Simulation summary

Within SCAN, TaNiP [P6₃/mmc] is found to have a calculated E_gap of 0.00 eV.
Within HSEsol+SOC, Mg₂Cd₂HgTe₅ [R3m] is found to have a calculated E_gap of 0.99 eV.
CaY₂Te₃ [P-3m1] was studied in hybrid DFT (HSE06), where its calculated E_gap equals 0.00 eV.
Within hybrid DFT (HSE06), Bi3SbO2Se4 [Cm] is found to have a calculated E_gap of 1.58 eV.
Rb₂MgGeTe₄ [I-42m] ((100)-plane biaxial strain: +0.8%) was studied in hybrid DFT (HSE06), where its calculated E_gap equals 1.63 eV.
Experimentally, TlAsTe2 (amorphous) has an optical gap of 0.62 eV (300 K). TlAsTe₂ [R3m] was studied in hybrid DFT (HSE06), where its calculated E_gap equals 0.37 eV.
As measured, unstrained C (graphite, P63/mmc) has a band gap of 0.0 eV (0 K). Within HSE03, graphite (carbon) [P6₃/mmc] (sheared by +1.2% between the [11-20] and [0001] axes) is found to have a calculated E_gap of 0.00 eV.
Ti₅MoN₆ [P-62m] (in the unit cell of W₅MoN₆) was studied in PBEsol+DMFT, where its calculated E_gap equals 0.00 eV.
Within HSE06+D3(BJ), In₃GaSe₄ [R3m] (+1.6% uniaxial deformation along [11-20], cell otherwise fixed) is found to have a calculated E_gap of 0.97 eV.
Sr₂AlO₃H [I4mm] (+3% biaxial (110) strain at constant perpendicular cell length) was studied in DFT (r2SCAN), where its calculated E_gap equals 4.24 eV.
Measurements on unstrained Ba3In2O6 (tetragonal, I4/mmm) find a band gap of 2.8 eV (powder). Within hybrid DFT (HSE06), Ba₃In₂O₆ [I4/mmm] ((110)-plane biaxial strain: -2%) is found to have a calculated E_gap of 2.10 eV.
As measured, WO3 (P21/c) has a band gap of 2.6 eV (n-type). tungsten trioxide [Pbcn] (at p = 9 GPa) was studied in M08-SO, where its calculated E_gap equals 6.03 eV.
Within r2SCANh, Li₂Zn₂AsP [Cm] (+2.4% uniaxial deformation along [100], cell otherwise fixed) is found to have a calculated E_gap of 1.82 eV.
In experiments on unstrained MgGeO3 (Pbca), the optical gap is 5.68 eV (polycrystal, 295 K, diffuse reflectance). Within HSE06+D3, magnesium metagermanate [P2₁/m] ((001)-plane biaxial strain: +3.6%) is found to have a calculated E_gap of 4.84 eV.
Ti₄AlSb [P-1] was studied in revTPSS, where its calculated E_gap equals 0.00 eV.
Within PBEsol+D3, SrMg₂As₂ [P-3m1] is found to have a calculated E_gap of 1.34 eV.
Within HSE12s, Ga₃Al₂N₂Sb₃ [R3m] is found to have a calculated E_gap of 0.00 eV.
MgCd₃Zn₂O₆ [P3m1] was studied in DFT (PBEsol) (remark: doubtful: the gap is so narrow that the bands may be crossed or inverted), where its calculated E_gap equals 0.04 eV.
In experiments on unstrained PtGe2 (Pnnm), the band gap is 0 eV (metallic, no gap). Within BEEF-vdW, platinum digermanide [Pnnm] (uniaxial [001] strain of +3.6%) is found to have a calculated E_gap of 0.00 eV.
aluminum monotelluride [Fm-3m] (+1.5% uniaxial deformation along [001], cell otherwise fixed) was studied in vdW-DF-C09, where its calculated E_gap equals 0.00 eV.
Within rMS-RPBEl, Au2NiIn [I4/mmm] (on the lattice of Au2AgIn) is found to have a calculated E_gap of 0.00 eV.
Within DFT (r2SCAN), K₂TiH₆ [P-62m] is found to have a calculated E_gap of 3.30 eV.
TaIr₃Al₂ [P4/mmm] was studied in DFT (LDA), where its calculated E_gap equals 0.00 eV.
B₂NP [I-42d] ((001)-plane biaxial strain: -1.2%) was studied in B3PW91, where its calculated E_gap equals 3.68 eV.